Simulation summary

According to PET-OMat-S (machine-learned potential), Co1 Pt1 Si1 [P4/nmm] has a lowest q = 0 optical phonon frequency ν<sub>opt</sub> (minus sign if imaginary) of 83.29 cm^-1. According to PET-MAD-S 1.6 (machine-learned potential), Ta2W3C2N3 [Amm2] (-4.5% biaxial strain in the (010) plane) has a total energy per atom referenced to zero strain of 101.4 meV per atom and a direction-averaged in-plane stress σ<sub>ip</sub> (positive for tension) of -37.27 GPa. According to r2SCAN, Ir1 Mg2 O6 Zn1 [R3] has a mean atomic volume of 10.4 A^3/atom. At the PET-OMAD-S (machine-learned potential) level, CaIrO3-type magnesium metagermanate shows a mean atomic volume of 9.2 A^3/atom. In the lab, MgGeO3 (C2/c) shows a volume of 10.88 Å³/atom (293 K, diffraction). At the r2SCAN level, Ba1 In2 Sr1 [R3m] shows a mean atomic volume of 39.3 A^3/atom. According to PBEsol, Ti2NbTe4 [C2/m] (+2.25% biaxial strain in the (001) plane, other dimensions held) has a net spin moment of 0.12 μB per atom. According to PBEsol, Al1 Lu4 Mg3 [P4/mmm] (-1.2% (001) biaxial strain) has a mean atomic volume of 23.7 A^3/atom. According to HSE06, Na1 Sb1 Sr1 [P6<sub>3</sub>/mmc] (+1% strain along the [1-100] axis, no transverse cell relaxation) has a calculated E<sub>gap</sub> of 0.22 eV. At the PET-OMAD-S (machine-learned potential) level, As1 Au1 Cs3 Rb2 Sb1 [R3m] (remark: without LO-TO splitting) shows an ω<sub>max</sub>(Γ) of 199 cm^-1. According to MACE-MPA-0 (machine-learned potential), Hf1 Ni3 Pd1 Sb4 Ti2 [Pm] has a compression modulus of 94 GPa. At the HLE16 level, Bi1 H2 Lu1 O2 S2 [Pm] (fixed YLuH<sub>2</sub>O<sub>2</sub>S<sub>2</sub> cell) shows an electron band mass of 0.48 m0. At the HSE06 level, Ag1 Al1 Mg2 Se4 [I-42m] shows a calculated smallest direct gap of 2.925 eV and a directionally averaged hole effective mass (harmonic mean) of 1.510 m0. According to MACE-MPA-0 (machine-learned potential), Ni2 Si3 Ti1 Zr2 [Cmc2<sub>1</sub>] has an enthalpy of formation of -0.87 eV per atom. According to r2SCAN, Be1 Mg5 Ni1 O8 [Immm] has an electron band mass of 0.96 m0. According to MACE-MPA-0 (machine-learned potential), Co5 Ti3 [Cmmm] has a mean atomic volume of 12.3 A^3/atom. At the r2SCAN+D3(BJ) level, carbon diselenide [P4<sub>2</sub>/mnm] (at 4 gigapascals) shows an elastic modulus C<sub>11</sub> of 28.90 GPa, an elastic modulus C<sub>12</sub> of 29.24 GPa, an elastic modulus C<sub>13</sub> of 21.48 GPa, an elastic modulus C<sub>33</sub> of 38.19 GPa and an elastic modulus C<sub>44</sub> of 11.07 GPa.